First-principles data

Calculations on RhCo₂ (space group C2/m) (-3% strain applied along the [010] axis) with DFT-LDA yield a density of states within about 0.2 eV of the Fermi level of 1.657 states/eV per atom, a spin polarisation near the Fermi level of -5.04 % and a largest spin moment on one atom of 1.504 μB.
Calculations on wurtzite GaP (space group P63mc) (+1.6% uniaxial strain along [11-20]) with GFN1-xTB (tight binding) yield an energy relative to the unstrained cell of 1.817 meV/atom and a uniaxial stress, positive in tension of 1.605 GPa.
Calculations on Li₇Pb₂ (space group Cmmm) with r²SCAN+rVV10 yield a density of states within about 0.4 eV of the Fermi level of 0.171 states/eV per atom.
With DFT (PBE), we obtain for InGaTe₃ (space group R32) (remark: doubtful) a density of states within about 0.2 eV of the Fermi level of 0.097 states/eV per atom.
Calculations on Zr₃Mo₃Si₂ (space group R32) ((0001) plane strained biaxially by -2%) with DFT (PBEsol) yield a lattice constant a of 7.100 Å, a lattice constant c of 8.945 Å, a density of 7.881 g/cm³, a mean distance to the nearest neighbour of 2.596 Å, a shortest distance from Mo to its first shell of neighbours of 2.534 Å and a longest distance from Mo to its first shell of neighbours of 3.169 Å.
With DFT-LDA, we obtain for MoSiC₂ (space group Ima2) (remark: doubtful: it includes the strain energy of another functional's geometry) an energy relative to the R3m order of 62.30 meV/atom.
Calculations on Sr2PtPd3As4 (space group Cm) (-1.2% biaxial strain in the (001) plane) with DFT (PBE) yield a longest distance from Pt to its first shell of neighbours of 2.684 Å and a strain normal to the (001) plane of 1.085 %.
With Stillinger-Weber (force field), we obtain for CdZnS2 (space group P3m1) (+2% biaxial strain in the (10-10) plane) a volume of 23 Å³/atom.
With GFN1-xTB (tight binding), we obtain for PbGe₉ (space group Imm2) (-1.5% strain applied along the [100] axis) a calculated band gap of 0.0 eV.
Calculations on Co₄Cu₃Al₇ (space group P3m1) (under uniaxial strain of +1.6% in the [11-20] direction, other dimensions fixed) with DFT (PBE) yield a mean distance to the nearest neighbour of 2.477 Å, a shortest distance from Al to its first shell of neighbours of 2.434 Å and a longest distance from Al to its first shell of neighbours of 2.872 Å.
Calculations on B1 silicon carbide ((001) plane strained biaxially by +2%) with r2SCAN meta-GGA yield a density of states within about 0.2 eV of the Fermi level of 0.141 states/eV per atom.
With GFN1-xTB (tight binding), we obtain for AlB₇As₈ (space group Imm2) a calculated band gap of 0.0 eV.
With DFT (PBEsol), we obtain for SnSi₅C₂Ge₄ (space group Pm) ((001) plane strained biaxially by -1.5%) a lattice constant a of 7.293 Å, a lattice constant b of 3.009 Å, a lattice constant c of 9.494 Å, a density of 4.585 g/cm³, a mean distance to the nearest neighbour of 2.146 Å and a shortest distance from Si to its first shell of neighbours of 1.846 Å.
Calculations on NiCu2Al (space group P2/m) with DFT (PBE) yield a lattice constant a of 4.232 Å, a lattice constant b of 2.734 Å, a lattice constant c of 4.374 Å, a density of 7.231 g/cm³, a mean distance to the nearest neighbour of 2.519 Å and a β of the conventional cell of 105.1 °.
With PET-MAD-S 1.6 (machine-learned potential), we obtain for TaPtS₄ (space group P2/m) (remark: doubtful: it includes the strain energy of another functional's geometry) a formation energy of -0.7 eV/atom.
With PET-MAD-S 1.6+D3(BJ) (machine-learned potential), we obtain for BST50 (BaSrTi₂O₆) (space group P4mm) (+0.8% strain applied along the [110] axis) a volume of 12 Å³/atom.
With DFT (PBE), we obtain for Ta₃Nb₄Ru₇ (space group P4mm) ((001) plane strained biaxially by +1.5%) a density of states within about 0.4 eV of the Fermi level of 0.980 states/eV per atom and a mean in-plane stress, positive in tension of 3.642 GPa.
With MACE-MPA-0 (machine-learned potential), we obtain for La₂YScO₆ (space group P3m1) (remark: without LO-TO splitting) a highest zone-center phonon frequency of 628 cm-1.
Calculations on W₄ZrN₅ (space group I4/m) (at a pressure of 3 GPa) with DFT (PBEsol) yield a calculated band gap of 0.0 eV.
With DFT (PBE), we obtain for CoCu (space group Pm-3m) a formation energy of 0.3 eV/atom.
Calculations on Pb₄AlRuTa₂O₁₂ (space group I4/mmm) with MACE-MPA-0 (machine-learned potential) (remark: without LO-TO splitting) yield a highest zone-center phonon frequency of 827 cm-1.
With DFT (PBE), we obtain for LiBeAs (space group P6₃/mmc) a static dielectric constant of 23.
Calculations on Mg₂PtPb (space group P6₃/mmc) (at a pressure of 0.5 GPa) with PET-OMat-S (machine-learned potential) yield a volume of 21 Å³/atom.
With DFT-LDA, we obtain for cubic SrF2 (space group Fm-3m) a volume of 15 Å³/atom. In experiments on SrF2 (Fm-3m), the volume is 16.26 Å³/atom (diffraction).
Calculations on Re2Mo2S7Se (space group P3m1) with PBE+D3(BJ) yield a volume of 17 Å³/atom.
Calculations on SnGe (space group Imm2) ((010) plane strained biaxially by +1%) with DFT (PBE) (remark: doubtful) yield a density of states within about 0.2 eV of the Fermi level of 0.142 states/eV per atom.
Calculations on HfTi₃O₈ (space group P2/m) with GW (G0W0@PBEsol) yield a calculated smallest direct gap of 3.609 eV.
With DFT (PBE), we obtain for Zn₃S₂Se (space group P3m1) a volume of 21 Å³/atom.
Calculations on Ti₆AgAu (space group P4/mmm) (67% unlike-species pairs, P4/mmm ordering) with DFT (PBE) yield a density of states within about 0.4 eV of the Fermi level of 1.577 states/eV per atom and an energy relative to the Fm-3m order of 1.139 meV/atom.
Calculations on BaSrZrSnO6 (space group F-43m) (-1.5% uniaxial strain along [001]) with HSE06@PBE yield a calculated smallest direct gap of 6.247 eV.
Calculations on KSrCO3F (space group P-6m2) with r2SCAN meta-GGA yield a calculated band gap of 4.7 eV. Experimentally, it has an optical gap of 6.36 eV (single crystal, UV transmission cut-off wavelength).
Calculations on lead hafnate (PbHfO₃) (space group Amm2) with MACE-MPA-0 (machine-learned potential) yield a formation energy of -2.7 eV/atom.